{"formula": "A15 Mo3Ge", "case": "at 4.5 gigapascals", "xc": "DFT (LDA)", "volume [Å³ per atom]": 14}
{"formula": "KNiRhCl6", "sg": "P312", "xc": "PBEsol+SOC", "net moment [μB per atom]": 0.2}
{"formula": "Bi2SrO6", "sg": "P-31m, no. 162", "case": "ε_[11-20] = +2%, uniaxial", "xc": "MS1", "volume [Å³ per atom]": 17, "expt.": "unstrained Bi2SrO6 (P-31m): volume 15.77 Å³/atom (diffraction)"}
{"formula": "AuCdF5", "sg": "P-1, no. 2", "xc": "hybrid DFT (HSE06)", "longest distance from Au to its first shell of neighbours [Å]": 1.923}
{"formula": "In2BiYO6", "sg": "P-6m2, no. 187", "xc": "DFT (r2SCAN)", "hole mass (harmonic mean over directions) [m_e]": 1.794}
{"formula": "C9H8BrNS", "sg": "P-1", "xc": "HSE06+D3(BJ)", "theoretical smallest direct gap [eV]": 3.020, "hole mass (harmonic mean over directions) [m_e]": 2.630}
{"formula": "C13H6Se12", "sg": "P-1, no. 2", "xc": "rVV10", "remark": "doubtful: the gap is so narrow that the bands may be inverted", "mean electron mass [electron masses]": 1.98}
{"formula": "NaAu3ZrTe4", "sg": "P-42m", "xc": "r2SCAN+SOC", "theoretical smallest direct gap [eV]": 0.916}
{"formula": "Sn6Pb2Se7S", "sg": "Cm, no. 8", "case": "(010) biaxial strain, ε = -1%", "xc": "r2SCAN+rVV10", "mean electron mass [electron masses]": 0.20}
{"formula": "Ni2PdPtSiGe3", "sg": "Pm, no. 6", "case": "-2.4% uniaxial deformation along [001], cell otherwise fixed", "xc": "SevenNet-l3i5 (machine-learned potential)", "energy relative to the unstrained cell [meV/atom]": 4.316, "uniaxial stress, positive in tension [GPa]": -3.980}
{"formula": "orthorhombic tridymite (SiO2)", "sg": "C222_1, no. 20", "case": "ε_[100] = +1%, uniaxial", "xc": "HSEsol", "theoretical band gap [eV]": 7.3, "expt.": "unstrained SiO2 (α-quartz, P3121): band gap 8.9 eV"}
{"formula": "S", "sg": "P2_1/c, no. 14", "xc": "HSE06+D3", "shortest distance from S to its first shell of neighbours [Å]": 2.031, "longest distance from S to its first shell of neighbours [Å]": 2.050}